Simulation summary

According to GGA-PBEsol, trigonal Cd3SeTe2 (P3m1, No. 156) has a cell volume per atom of 32.1 Å³/atom.

At the MACE-MPA-0 (machine-learned potential) level, tetragonal Gd3OZr (P-4m2, No. 115) (uniaxial [001] strain of -4.5%) shows a cell volume per atom of 23.0 Å³/atom.

At the vdW-DF3-opt2 level, cubic MgOY3 (Pm-3m, No. 221) shows a cell volume per atom of 22.1 Å³/atom.

According to LDA, orthorhombic ordered Sn0.5Si0.5O2 (Pnc2, No. 30) has a cell volume per atom of 9.7 Å³/atom.

According to rVV10, tetragonal KP2Rh2 (I4/mmm, No. 139) has a cell volume per atom of 20.3 Å³/atom. When it is measured, the volume is 19.59 Å³/atom (diffraction).

At the GGA-PBEsol level, orthorhombic BaMg2S3 (Immm, No. 71) shows a cell volume per atom of 22.5 Å³/atom.

At the HSE level, V2Pt3 (I4/mmm) shows a cell volume per atom of 14.1 Å³/atom.

At the mBEEF level, Cd2SnSiP4 (I-4) (+1.2% biaxial strain in the (110) plane) shows a cell volume per atom of 23.7 Å³/atom.